Simulation summary

Formula	Symmetry	Theory	Result	measured
ScMn₆Sn₆	P6/mmm, No. 191	r²SCAN	N(E) within ~0.4 eV of E_F 0.694 states/eV per atom; spin polarization P close to the Fermi level -28.82 %; maximum site-projected spin moment 3.151 μ_B	ordered moment = 2.15 μB (powder, for Mn, 2 K, neutron diffraction)
Hg4SeTe3	P3m1	HSE06+D3(BJ)	calculated bandgap 0.00 eV	-